We ran PBE+D3(BJ) on a cadmium atom occupying a gallium lattice site (Cd$_{\mathrm{Ga}}$) in In$_{3}$GaSe$_{2}$S$_{2}$ [P3m1, #156] (doped at 1 in 4, biaxially strained by -3% in the (0001) plane) (remark: doubtful: the moment doesn't fit the electron count, so bands are partly filled on this k-mesh) and found that its net spin moment of the cell is 0.555 μB and its largest spin moment on one atom is 0.029 μB.
When the InAlPAs (11$\bar{2}$0) surface [R3m, #160] (6.1 Å thick film) is calculated with HSE06@PBE, the theoretical band gap is 1.1 eV.
We ran PET-OMAD-S (machine-learned potential) on the neutral platinum vacancy (V$_{\mathrm{Pt}}$) (site 4 of 5) in Pt$_{5}$S$_{4}$Se$_{6}$ [P1, #1] (30-atom host supercell, chemical potentials taken from the elemental phases) (remark: doubtful: it includes the strain energy of another functional's geometry) and found that its formation energy is 3.2 eV.
When the Ga$_{3}$AlSb$_{4}$ (010) surface [Cm, #8] (10.8 Å thick film) is calculated with HSE03, the ionization potential is 4.9 eV.
When a 2D sheet of SnO [Pmn2$_{1}$, #31] (number of layers: 2) is calculated with rev-vdW-DF2, the electron affinity is 3.3 eV. In the lab, SnO (P4/nmm) shows an electron affinity of 3.8 eV (printed film about 4 nm thick, UPS).
We ran PBE on a substitutional arsenic atom (As$_{\mathrm{Si}}$) in Si-II (1 of 32 replaced) and found that its substitution energy is 0.3 eV.
When the neutral hafnium vacancy (V$_{\mathrm{Hf}}$) (next to 5 S and 1 Se) in a sheet of Hf$_{2}$S$_{3}$Se (36-atom host supercell, chemical potentials taken from the elemental phases) is calculated with PBEsol, the formation energy is 6.6 eV.
We ran PBE on cubic Na$_{3}$SbS$_{4}$ (remark: doubtful: the cell is unstable against strain in DFT) and found that its bulk modulus is 22 GPa.
We ran PET-OMat-S (machine-learned potential) on B2 FeRh [Pm$\bar{3}$m, #221] and found that its volume is 14 Å³ per atom. When FeRh (Pm-3m) is measured, the volume is 13.41 Å³/atom (diffraction).
When a 2D sheet of PbSnO$_{2}$ [P4/nmm, #129] (number of layers: 3) is calculated with PBE+D3(BJ), the cleavage energy is 0.5 J/m².
We ran PBE+D3 on the beta-NaFeO2-type MgSiN$_{2}$ (100) surface (10.6 Å thick film) and found that its electron affinity is 2.7 eV.
We ran optB88-vdW on a 2D sheet of WSTe [Cm, #8] (1L nanosheet) (remark: doubtful) and found that its ionization potential is 4.8 eV.